VRuNiSi3 (#160) by r2SCAN meta-GGA => energy of formation -0.35 eV/atom
Mn4GeC2As (#187) by r2SCAN meta-GGA => density 7.115 g/cm³, mean distance to the nearest neighbour 2.152 Å, lattice constant a 3.013 Å, lattice constant c 11.62 Å, mean distance from the Mn site to its 3 nearest neighbours 2.016 Å
Ba2LaRuO6 (#148), ε = +3% along [0001], all other strain components zero by HSE06 hybrid DFT => mean distance to the nearest neighbour 2.171 Å, shortest distance from Ru to its first shell of neighbours 1.961 Å, longest distance from Ru to its first shell of neighbours 1.961 Å
CaNiN (P4/mmm), +0.8% uniaxial strain along [001] by PBEsol+DMFT => computed band gap 0.00 eV
Co6SiSb (#123), [001] axis strained uniaxially by -1.5% by DFT (PBEsol) => lattice constant a 3.577 Å, lattice constant c 6.922 Å, density 9.440 g/cm³, mean distance to the nearest neighbour 2.428 Å, shortest distance from Si to its first shell of neighbours 2.394 Å, longest distance from Si to its first shell of neighbours 2.529 Å
TiPtSi2 (Pmmm), -3% uniaxial strain along [010] by LAK => volume 14.3 Å³/atom
In2Al4P3Sb3 (P3m1) by DFT (PBEsol) => volume 26.2 Å³/atom
VPt3 (#194), FM spin arrangement by r2SCAN+rVV10 => volume 14.6 Å³/atom; vs lab value: VPt3 (Pm-3m): volume = 14.49 Å³/atom (diffraction)
Cd4SnSe5 (#139), [110] axis strained uniaxially by +1.5% by DFT (PBEsol) => volume 23.3 Å³/atom
Mg2PbCl6 (#162) by DFT-LDA => mean electron mass 0.81 m_e
Sr2IrH5 (#107) by DFT (PBEsol) => elastic Debye temperature 313.6 K
Ru6Al4SiGe (#12), [100] axis strained uniaxially by +1% by r2SCAN meta-GGA => density of states within about 0.4 eV of the Fermi level 0.544 states/eV per atom, energy relative to the unstrained cell 1.290 meV/atom, uniaxial stress, positive in tension 3.182 GPa
PtLi7 (#225) by DFT (PBEsol) (remark: doubtful: the k-mesh, or the interpolation on it, may be too coarse) => density of states within about 0.2 eV of the Fermi level 0.347 states/eV per atom
TiWS2Se2 (#164), at the lattice parameters of NbWS2Se2 by r2SCAN+D3(BJ) => computed band gap 0.00 eV
Cd3AlGa2Bi3Te3 (#9) by PET-MAD-S 1.6 (machine-learned potential) => energy of formation -0.29 eV/atom
SiO2 (#180), [0001] axis strained uniaxially by -0.8% by HSE06@PBE => computed band gap 7.54 eV; vs lab value: unstrained SiO2 (phase not stated): band gap = 9.0 eV (indirect)